formula & symmetry & system & observed & theory & remark & result \\
\hline
K2TeO4 & I4/mmm & - & K2TeO4 (Pnma): volume 18.52 Å³/atom (diffraction) & PET-OMat-S (machine-learned potential) & - & atomic volume 15.6 A^3/atom \\
rock-salt CdS & Fm-3m & -0.5% biaxial strain in the (110) plane & - & PBEsol & - & lowest Γ-point phonon frequency excluding acoustic modes (imaginary reported as negative) 142.0 1/cm \\
rhombohedral Hf2GaC & No. 160 & - & - & PBEsol & - & lowest Γ-point phonon frequency excluding acoustic modes (imaginary reported as negative) 101.2 1/cm; phonon-limited in-plane resistivity ρ_ab at 300 K 12.95 μΩ-cm; c-axis electron-phonon resistivity at 300 K 99.95 μΩ-cm; electron-phonon coupling constant λ 0.256; electron MFP at 300 K 11.28 nm \\
Na3IF2 & P-3m1 & - & - & SOGGA11 & - & orientationally averaged effective hole mass (harmonic average) 0.580 m_0; G_VRH 12.59 GPa; Young's modulus E in the Hill approximation 31.70 GPa; elastic tensor component C11 37.98 GPa; elastic tensor component C12 13.89 GPa \\
rock-salt SrS & Fm-3m & -0.8% uniaxial strain along [111] & unstrained SrS (Fm-3m): band gap 4.32 eV (an indirect gap, at an unstated temperature) & HSE06 & - & calculated band-gap energy 3.44 eV \\
rhombohedral WSTe & No. 160 & +2% biaxial (0001) strain at constant perpendicular cell length & - & r2SCAN+D3(BJ) & without LO-TO splitting & highest Γ-point phonon frequency 394 1/cm \\
monoclinic MgGeP2O8 & No. 12 & +2% [001] uniaxial strain, lateral dimensions fixed & - & r2SCAN-L & - & calculated band-gap energy 3.67 eV \\
tetragonal InGaN2 & No. 115 & 20 GPa & - & r²SCAN & - & relative volume change -9.348 % \\
ZrAg5 & P4/mmm & - & - & PET-OMat-S (machine-learned potential) & - & bulk modulus B 87 GPa \\
tetragonal CsK2SbO4 & No. 121 & 5 GPa & - & DD-RSH-CAM & - & calculated band-gap energy 7.22 eV \\
tetragonal CaLiAs & No. 139 & - & - & PBEsol+D3(BJ) & doubtful: it includes the strain energy of another functional's geometry & formation energy from the elements -0.94 eV/atom \\
orthorhombic Mg2HgZnTe4 & No. 25 & - & - & MACE-MPA-0 (machine-learned potential) & - & atomic volume 34.1 A^3/atom \\
tetragonal Ir2FeNi & No. 119 & - & - & PBEsol & - & density of electronic states g(E) within roughly 0.2 eV on either side of the Fermi level 1.317 states/eV per atom; average electron speed at the Fermi level 2.644 10⁵ m/s; spin polarisation near the Fermi level -19.68 %; G_VRH 139.8 GPa; Young's modulus E in the Hill approximation 358.7 GPa; elastic tensor component C11 379.2 GPa \\
trigonal K3Ta2SbO9 & No. 164 & - & - & HSE06 & - & calculated direct gap E_g,dir 4.748 eV \\
tetragonal Zn2SSe & No. 115 & - & - & r²SCAN & - & cell parameter a 3.911 Å; lattice parameter c 11.04 Å; density 4.756 g/cm^3; average nearest-neighbour interatomic distance 2.383 Å; shortest S nearest-neighbour distance 2.351 Å; longest S bond length in the first coordination shell 2.352 Å \\
monoclinic Ba3RaPd2O6 & No. 5 & - & - & GAM & - & calculated band-gap energy 0.00 eV \\